According to an optimally tuned hybrid with spin-orbit coupling, BaCd2P2 in P-3m1 has a theoretical E_g of 1.41 eV. When it is measured, the band gap is 1.46 eV (powder, photoluminescence).
According to r2SCAN, Zn2GaSbO6 in R3 has a volume per atom of 10.4 Å3/atom.
At the r²SCAN with spin-orbit coupling level, CsRbCl2 in Fm-3m shows a valley splitting energy at the top of the valence band with the r2SCAN meta-GGA of 0.000 meV.
At the r2SCAN level, NaNb3O8 in Cm shows a formation energy of -2.81 eV/atom.
At the r2SCAN level, Na2BiCuCl6 in #146 shows a density ρ of 3.37 g/cc, an energy relative to the most stable decomposition products of 17 meV atom⁻¹ and an atomization energy per atom of 3.02 eV/atom.
According to r²SCAN+D4, MoO3 in #107 has a density ρ of 3.74 g/cc and an energy relative to the most stable decomposition products of 122 meV atom⁻¹. Experimentally, MoO3 (molybdite, Pnma) has a density of 4.71 g/cm³ (299 K, X-ray density).
According to r²SCAN+rVV10, Lu2C2IBr in Cm has a total magnetic moment per atom of 0.00 Bohr magnetons per atom.
At the PBEsol level, LiMg2Pt2 in #71 shows a density ρ of 8.97 g/cc and a density of states at the Fermi energy of 0.27 per eV per atom.
At the r²SCAN+rVV10 level, Zn2(NH2)F3 in #5 shows a bulk elastic modulus of 53 GPa.
According to HSE06, SbI3Cl8 in #2 has a theoretical E_g of 2.23 eV.
According to r2SCAN, NaPtAg in F-43m has a total magnetic moment per atom of 0.00 Bohr magnetons per atom.
According to r2SCAN, RbNa2B3O6 in #15 has a volume per atom of 13.0 Å3/atom.
According to HSE06, LiBF4 in #141 has a theoretical E_g of 11.74 eV.
According to strained cells' levels (r²SCAN, without spin-orbit coupling), Li2CoRhS4 in P-3m1 (temperature: 300, bands: hse06, carriers: holes, doping: 19) has a hole deformation potential of 0.7 eV.
According to r2SCAN, ordered Ba0.5Sr0.5In2P2 in #164 has an electron effective mass m* of 0.47 m_e.
At the r²SCAN, for the best-conducting or the mean polarisation level, BaPd3P in P4/nmm (remark: above a zero of ε1 at 0.92 eV that is too damped to count) shows a lowest plasmon excitation energy (polarization-averaged or polarized along the best-conducting direction) of 11.83 eV.